Simulation summary

Crystal; Symmetry; System; experimental value; Method; Remark; Cell volume per atom [Å^3/atom]
ordered Hf₀.₇₅Zr₀.₂₅GeSb; I4mm, no. 107; -; -; PBEsol; -; 20
Mg₄RhAu; P4/mmm, no. 123; -; -; SevenNet-l3i5 (machine-learned potential); doubtful: it relaxed to a cell whose proportions differ from the given one's by over 8%; 18
InGaAlBP4; I-4; -; -; r2SCAN+D3(BJ); -; 19
Pb2SeTe; Pmm2; +2.4% uniaxial strain along [010]; -; LDA; -; 31
YPtSb; F-43m; -1.5% uniaxial strain along [111]; unstrained YPtSb (F-43m): volume 23.05 Å³/atom (diffraction); r²SCAN; -; 24
Mn₂OsSi; Pmmm, no. 47; -; -; r²SCAN; doubtful; 12
CaFeS₂O₈; C2/m, no. 12; -; -; r²SCAN; -; 13
HfTa2Ru3; P4/mmm; -; -; MACE-MPA-0 (machine-learned potential); -; 16
A15 Nb₃Si; -; +1% uniaxial strain along [110]; unstrained Nb3Si (Pm-3m): volume 18.79 Å³/atom (diffraction); TPSS; -; 17
CaMg2Sb2; P-3m1; +3% biaxial strain in the (0001) plane; unstrained CaMg2Sb2 (P-3m1): volume 28.51 Å³/atom (diffraction); PBEsol; -; 29
ZrAuGa; P6₃mc, no. 186; -; -; HSEsol; -; 18
Sr₂MnSnO₆; I4/m, no. 87; +2.4% biaxial strain in the (001) plane; -; r²SCAN; -; 12
Ca₂MgPAs; Cmc2₁, no. 36; +2.4% biaxial strain in the (010) plane; -; LDA; -; 24
CsRbTe2; Pmc21; +2% biaxial strain in the (001) plane; -; HSE06; -; 45
Au₃Cu₅; Cmmm, no. 65; -2.4% biaxial strain in the (001) plane; -; HISS+SOC; -; 14
rock-salt PbSe; -; -2.4% uniaxial strain along [111]; unstrained PbSe (Fm-3m): volume 28.67 Å³/atom (298 K, diffraction); r²SCAN; -; 29
anti-rutile Ti₂N; -; -; volume 12.37 Å³/atom (diffraction); HSE06; -; 12
HfV₃P₂; I4mm, no. 107; -; -; r²SCAN; -; 14
ZnTa₂Se₆; P4₂/mnm, no. 136; -; -; r²SCAN; -; 24
ordered Mg₀.₅Cd₀.₅Te₀.₅S₀.₅; Pm, no. 6; -; -; HSE06; -; 30
NbZr₂Zn₃; P4/mmm, no. 123; -; -; r²SCAN; -; 18
SSe₂; P4₁2₁2, no. 92; -; -; PET-OMat-S (machine-learned potential); -; 28
zinc-blende HgSe; F-43m; -; volume 28.15 Å³/atom (diffraction); HSE06; -; 30
Ti₄Cu; I4/mmm, no. 139; -; -; r2SCAN+SOC; -; 16
SiC; P4₂/mnm, no. 136; -1% uniaxial strain along [100]; unstrained SiC (R3m): volume 10.33 Å³/atom (diffraction); GFN1-xTB (tight binding); -; 12
Ba₂CuAg; R3m, no. 160; -; -; r2SCAN+SOC; -; 39
V₂NiSi₂; Immm, no. 71; -; -; PET-OMat-S (machine-learned potential); -; 13
YSi2NbO8; I-4m2; -; -; LDA; -; 11
Ti₂WC₂; Cm, no. 8; -; -; SevenNet-l3i5 (machine-learned potential); -; 12
W₂Nb₃C₅; P6̄m2, no. 187; -; -; MACE-MPA-0 (machine-learned potential); -; 11
ordered LuAl₀.₅Ga₀.₅N₂; C2/m, no. 12; -; -; PET-MAD-S 1.6 (machine-learned potential); -; 11
HfMn3P2; I4mm; -; -; r²SCAN; -; 14